DFT results

Task: estimate the r2SCAN+rVV10 result for Hf2Sn3S10 (P-3m1).
Answer: calculated band gap 1.43 eV

Task: estimate the rVV10 result for CoSn2I6 (C2/m).
Answer: calculated band gap 0.00 eV

Q: What does HSE06 give for Mg2Hg3SeTe4 (R3m) (on the lattice of Mg2Hg3STe4)?
A: The calculated band gap is 0.48 eV.

Q: What does AK13 give for CsHSe (Pm)?
A: The calculated band gap is 3.69 eV.

Experimentally, Cs2TeBr4I2 (alloy, Fm-3m) has a band gap of 1.73 eV (300 K, UV-vis absorption).
Task: estimate the r²SCAN result for Cs2TeBr4I2 (C2/m).
Answer: calculated band gap 1.76 eV

Q: What does HISS give for InGa4P5 (R3m) (+1% uniaxial strain along [0001])?
A: The calculated band gap is 2.24 eV.

Q: What does HSE06 give for ZrV2CN2 (Imm2) (on the lattice of ZrNb2CN2)?
A: The calculated band gap is 0.00 eV.

Q: What does r²SCAN give for CsKAsH (P3m1)?
A: The calculated band gap is 1.14 eV.

Task: estimate the HSE06 result for Au2AgCu (Immm).
Answer: calculated band gap 0.00 eV

Task: estimate the evGW0@r2SCAN result for Cd3Hg2Se5 (R3m).
Answer: calculated band gap 0.52 eV

Task: estimate the r2SCAN+SOC result for Ga2STe2 (Imm2).
Answer: calculated band gap 1.69 eV

Task: estimate the HSE06 result for CdHgZnTe3 (Pmm2).
Answer: calculated band gap 1.07 eV

As measured, LiTaO3 (R3c) has a band gap of 4.5 eV (UV absorption edge).
Task: estimate the HSE06 result for ferroelectric LiTaO3 (R3c).
Answer: calculated band gap 5.33 eV

Q: What does HSE12 give for AlSbO4 (Cmmm)?
A: The calculated band gap is 4.63 eV.

Experiment gives TiN (rock-salt (B1), Fm-3m) a band gap of 0 eV (a metal, no gap).
Q: What does r²SCAN give for TiN (P6_3/mmc)?
A: The calculated band gap is 0.00 eV.

Q: What does SCAN give for SrIrZn2 (R3m) (-3% biaxial strain in the (0001) plane)?
A: The calculated band gap is 0.00 eV.